Formula	Space group	System	Functional	Volume [Å³/atom]	observed
2H ε-GaSe	-	-	r2SCAN+rVV10	25	volume 24.14 Å³/atom (diffraction)
tetragonal Hf$_{3}$Ge$_{2}$	P4/mbm	[110] axis strained uniaxially by +2.4%	PET-MAD-S 1.6 (machine-learned potential)	19	-